PBE0 gives orthorhombic calcium silicon nitride a calculated E_gap of 5.5 eV. As measured, it has an optical gap of 4.5 eV (at an unstated temperature, by diffuse reflectance).

HSEsol predicts that geikielite (magnesium titanate) has a bulk modulus K of 189 GPa. In the lab, it shows a bulk modulus of 161 GPa (single crystal, high-pressure single-crystal X-ray diffraction).